crystal  space group  case  observed  functional  remark  result
NiMn<sub>2</sub>PdPt<sub>2</sub>Fe<sub>2</sub>  C2/m  -  -  LDA  doubtful: it includes the strain energy of another functional's geometry  formation energy per atom 0.11 eV per atom
monoclinic benzene (C<sub>6</sub>H<sub>6</sub>)  -  -1.5% biaxial strain in the (001) plane  -  HSE06+D3  -  longest C bond length in the first coordination shell 1.083 Å; perpendicular strain ε<sub>⊥</sub> along the (001) normal 1.507 %
BaCu4Se3  Cmcm  -  -  r²SCAN  -  longest Cu bond length in the first coordination shell 2.911 Å
CdS  P4<sub>2</sub>/mnm  -  CdS (F-43m): volume = 24.81 Å³/atom (diffraction)  PET-OMat-S (machine-learned potential)  -  cell volume per atom 27.5 A^3/atom
Al<sub>2</sub>Ni<sub>4</sub>La  I4/mmm  -  -  MACE-MPA-0 (machine-learned potential)  -  cell volume per atom 14.7 A^3/atom
Mg<sub>3</sub>CdS<sub>3</sub>Se  Amm2  -  -  r²SCAN  -  hole effective mass (harmonic mean over directions) 0.544 m_e
InGa3Tl4Se8  P3m1  -0.5% biaxial strain in the (0001) plane  -  HSE06+D3(BJ)  -  theoretical bandgap 0.57 eV
TiCr<sub>2</sub>Te<sub>2</sub>Se<sub>2</sub>  Cm  -  -  GGA-PBEsol  -  magnetic moment 0.93 μ_B/atom
MgInCoCl6  P312  -  -  HSE06  doubtful: it includes the strain energy of another functional's geometry  formation energy per atom -1.20 eV per atom
Ir2NiCuAl2  P4mm  -  -  MACE-MPA-0 (machine-learned potential)  -  cell volume per atom 12.9 A^3/atom
TaCsH<sub>6</sub>  R-3  -  -  GGA-PBEsol  -  formation energy per atom 0.51 eV per atom
Ta<sub>5</sub>PbC<sub>3</sub>Ge<sub>3</sub>  P3m1  -  -  revTPSS  -  D(E) averaged from about 0.4 eV below to about 0.4 eV above E<sub>F</sub> 0.576 states/eV per atom
Al<sub>4</sub>Ga<sub>2</sub>Sb<sub>5</sub>As  Cm  -  -  PET-MAD-S 1.6 (machine-learned potential)  without LO-TO splitting  ω<sub>max</sub>(Γ) 343 cm^-1
Co<sub>2</sub>WHf<sub>3</sub>Ge<sub>3</sub>  Amm2  -  -  SevenNet-l3i5 (machine-learned potential)  -  incompressibility 169 GPa
Ga<sub>3</sub>InN<sub>3</sub>Sb  Cm  +1.2% biaxial strain in the (001) plane  -  r²SCAN  -  lattice parameter a 15.27 Å; b-axis length 3.450 Å; c 6.275 Å; density ρ 5.361 g/cm3; mean nearest-neighbor separation 2.025 Å; distance from indium to the closest atom in its first coordination shell 2.162 Å
cubic RuCaO<sub>3</sub>  Pm-3m  -  -  r2SCAN+rVV10  -  D(E) averaged from about 0.2 eV below to about 0.2 eV above E<sub>F</sub> 0.222 states/eV per atom; spin polarization near the Fermi level -73.66 %; highest spin moment of any atom 1.265 μ_B